{"compound": "Mg2NiGa3(010)", "space_group": "Cmcm", "system": "4.2 Å thin film", "method": "HSE12", "remark": "doubtful: it includes the strain energy of another functional's geometry", "γ_surf [J/m2]": 1.19}
{"compound": "Zn2CdS3(110)", "space_group": "Cmc21", "system": "11.7 Å thin film", "method": "HSE06@PBE", "CBM depth below vacuum [eV]": 3.62}
{"compound": "LaZrN2", "space_group": "R-3m", "system": "C substituting for N, 1 in 14", "method": "LDA", "remark": "doubtful: it includes the strain energy of another functional's geometry", "energy of substitution [eV]": 3.34}
{"compound": "AuCu4Sn", "space_group": "F-43m", "system": "neutral Au_{Sn} defect, 24 atoms per supercell, pure elements as reference", "method": "PBEsol", "remark": "doubtful", "E_form [eV]": 0.25}
{"compound": "Sc5Co4Cu", "space_group": "P4/mmm", "method": "SevenNet-l3i5 (machine-learned potential)", "remark": "without LO-TO splitting", "maximum zone-center phonon frequency (no LO-TO splitting) [cm^-1]": 291}
{"compound": "Co2FeSi", "space_group": "Fm-3m", "system": "Na substituting for Co, 1 in 16", "method": "r2SCAN", "unit-cell edge length a [Å]": 5.637, "avg. dopant–NN distance (8 neighbors) [Å]": 2.518, "relative change in mean atomic volume [%]": 2.011}
{"compound": "Pt3Cu4", "space_group": "R3", "system": "neutral V_{Cu} defect (site 1 of 2), supercell size: 28 atoms", "method": "mBEEF", "D(E) averaged from about 0.4 eV below to about 0.4 eV above EF [states/eV per atom]": 0.750}
{"compound": "barium orthogermanate (Ba2GeO4)", "space_group": "I4/mmm", "system": "(001) facet, 19.4 Å thin film", "method": "HSE06", "average distance from each atom to its closest neighbor [Å]": 2.142, "slab thickness between the outermost nuclei [Å]": 16.74, "shortest interatomic distance d_min [Å]": 1.843}
{"compound": "SrCa2N2", "space_group": "P-3m1", "method": "PBEsol", "incompressibility [GPa]": 69}
{"compound": "LiSnBr3", "space_group": "Cmc21", "system": "isolated sheet, 2L", "method": "vdW-DF2", "electron effective mass m* [m_e]": 0.59}
{"compound": "Zr2Zn3", "space_group": "Cmcm", "method": "PBEsol", "remark": "without LO-TO splitting", "maximum zone-center phonon frequency (no LO-TO splitting) [cm^-1]": 259}
{"compound": "NbMn2S6", "space_group": "C2/m", "system": "isolated sheet, 1L", "method": "LDA", "remark": "doubtful: it includes the strain energy of another functional's geometry", "heat of formation [eV per atom]": -0.83}
{"compound": "ordered PbS0.4Se0.2Te0.4", "space_group": "C2", "system": "Br_{S} defect (site 1 of 2), 1 in every 6 substituted", "method": "SOGGA11", "calculated widest gap in the density of states around EF [eV]": 0.286, "calculated HOMO-LUMO energy gap ΔEHL [eV]": 0.000}
{"compound": "ordered TiTa0.5Nb0.5C2", "space_group": "Pmmm", "system": "neutral Nb_{Ta} defect, supercell size: 32 atoms", "method": "r2SCAN", "D(E) averaged from about 0.4 eV below to about 0.4 eV above EF [states/eV per atom]": 0.267}
{"compound": "CsKCuBrCl6", "space_group": "I-4m2", "method": "r2SCAN", "remark": "doubtful: the cell and its end members may not have kept one structure", "mixing energy relative to Cs2CuBrCl6 and K2CuBrCl6 in the I4/mmm structure [meV per atom]": 1.641}
{"compound": "RaFAt", "space_group": "P4/nmm", "method": "PBEsol", "mean atomic volume [Å^3/atom]": 31.4}
{"compound": "Mg7In2Ga2", "space_group": "C2/m", "method": "HSE06", "D(E) averaged from about 0.4 eV below to about 0.4 eV above EF [states/eV per atom]": 0.311}
{"compound": "CaZnIn4", "system": "(110) thin film, approximately 13 Å thick, indexed in the ordered unit cell, with Sr on the outermost Ca sites", "method": "r2SCAN", "calculated band gap [eV]": 0.00}
{"compound": "CaPt2GaSi(100)", "space_group": "P4/nmm", "system": "4.1 Å thin film", "method": "TM", "calculated band gap [eV]": 0.00}
{"compound": "zirconium monotelluride (ZrTe)", "space_group": "P-6m2", "system": "I_{Te} defect, 1 in every 18 substituted", "method": "r2SCAN+D3(BJ)-ATM", "D(E) averaged from about 0.4 eV below to about 0.4 eV above EF [states/eV per atom]": 0.327}
{"compound": "Hf2Zr3TiN6", "space_group": "C2/m", "system": "Ta_{Hf} defect, 1 in every 6 substituted", "method": "r2SCAN", "remark": "doubtful", "energy of substitution [eV]": 1.64}
{"compound": "NaAg2PS4", "space_group": "I-42m", "method": "r2SCAN", "unit-cell edge length a [Å]": 6.129, "lattice constant c [Å]": 9.565}
{"compound": "Sc2Rh3Sn2", "space_group": "Cm", "method": "r2SCAN", "D(E) averaged from about 0.4 eV below to about 0.4 eV above EF [states/eV per atom]": 0.395}
{"compound": "Ru2Co3Ni5Ag6", "space_group": "P1", "method": "PBEsol", "Ni–neighbour distance averaged over the 12 closest atoms [Å]": 2.586}
{"compound": "Sn2PtS6", "space_group": "C2/m", "system": "sheet, 1 layer", "method": "HSE06+D3", "cleavage energy [J/m2]": 0.24}
{"compound": "tritin tetroxide (Sn3O4)", "space_group": "Pbam", "method": "mBJ", "onset energy of strong light absorption (abs. coeff. 10/μm) [eV]": 2.759, "reflectance (589 nm) [%]": 17.16, "n(589 nm)": 2.414, "optical extinction coefficient at a wavelength of 589 nm": 0.027, "n(193 nm)": 1.701, "optical extinction coefficient at a wavelength of 193 nm": 1.035}
{"compound": "BaGa3Al4", "space_group": "P4/mmm", "system": "La_{Ba} defect, 1 in every 4 substituted", "method": "optB88-vdW", "D(E) averaged from about 0.4 eV below to about 0.4 eV above EF [states/eV per atom]": 0.294}
{"compound": "Pb3SnS4", "space_group": "Pmn21", "system": "Se substituting for S (site 2 of 3), 1 in 16", "method": "LDA", "calculated widest gap in the density of states around EF [eV]": 0.341, "calculated HOMO-LUMO energy gap ΔEHL [eV]": 0.341}
{"compound": "BaIn2O4", "space_group": "P21/m", "method": "PBE0", "calculated widest gap in the density of states around EF [eV]": 4.416, "calculated HOMO-LUMO energy gap ΔEHL [eV]": 4.416, "experiment": "BaIn2O4 (monoclinic, P21/c): band gap = 2.8 eV (powder, diffuse reflectance)"}
{"compound": "TeSO4", "space_group": "Ima2", "method": "HSE06", "calculated band gap [eV]": 4.36}
{"compound": "Au4Ga3Sb3", "space_group": "P3m1", "system": "In substituting for Au (site 3 of 4), 1 in 12", "method": "r2SCAN+SOC", "D(E) averaged from about 0.4 eV below to about 0.4 eV above EF [states/eV per atom]": 0.358}
{"compound": "Ta4AlS8", "space_group": "I-4m2", "system": "neutral N interstitial, 26-atom cell, from the pure elements", "method": "HSE06", "remark": "doubtful: it includes the strain energy of another functional's geometry", "E_form [eV]": 1.72}